Computed values

compound; symmetry; case; method; cell volume per atom [Å^3/atom]; expt.
Al3P2Sb; I-4m2; -1% uniaxial strain along [001]; r2SCAN meta-GGA; 23.1; -
TiNiSi4 (titanium nickel silicide); R-3m; -; r2SCAN meta-GGA; 14.6; -
Zr2GaN (zirconium gallium nitride); R3m; -; vdW-DF2; 17.4; -
LiZn2AlSe4; I-4; -; OFR2; 22.3; -
HfRuI6 (hafnium ruthenium iodide); P-31m; -1.5% biaxial strain in the (0001) plane; PET-MAD-S 1.6+D3(BJ) (machine-learned potential); 33.9; -
CsNaCrCl6; P312; -; r2SCAN+rVV10; 31.6; -
Ag2Se; P212121; -; PET-OMAD-S (machine-learned potential); 18.9; volume = 19.80 Å³/atom (diffraction)
NiAuIn; Imma; +1% uniaxial strain along [010]; HISS+SOC; 18.1; -
AgCNS; Pnnm; -1.5% biaxial strain in the (001) plane; r2SCAN+D3(BJ)+SOC; 19.2; unstrained AgCNS (Pnnm): volume = 20.16 Å³/atom (diffraction)
intermetallic Zr3RuPd2Al3; P-62m; -; DFT (PBEsol); 17.3; -
Mg2LaCdP3 (magnesium lanthanum cadmium phosphide); P6_3/mmc; -; r2SCAN+SOC; 24.0; -
Al3B3As4Sb2; P3m1; -; r2SCAN meta-GGA; 20.0; -
LaYO4; Cm; -; LC-ωPBE+SOC; 14.0; -
Pd4CuGaP; P4/mmm; -; r2SCAN meta-GGA; 14.4; -
Al2B4N5Sb; R3; -; N12; 9.5; -
In3P2Bi; I-4m2; -; PET-OMat-S (machine-learned potential); 30.6; -
ZrVN (zirconium vanadium nitride); P3m1; -; WC; 13.1; -
PNO; Cc; -; r2SCAN meta-GGA; 12.5; -
TiMnRhPb; F-43m; -; vdW-DF3-opt1; 15.2; -
rhombohedral LaAlO3; R-3c; +1.6% biaxial strain in the (10-10) plane; r2SCAN meta-GGA; 11.1; unstrained LaAlO3 (R-3c): volume = 11.05 Å³/atom (diffraction)
ordered Si0.5Ge0.5; Imm2; at 0.5 GPa; r2SCAN meta-GGA; 22.4; -
Tl2ZnGeS4; I-42m; -; DFT (PBEsol); 22.9; -
CaCdAl8O14 (calcium cadmium aluminum oxide); C2; -; PET-OMat-S (machine-learned potential); 12.7; -
KO8 (potassium oxide); I4mm; -; AM05; 16.4; -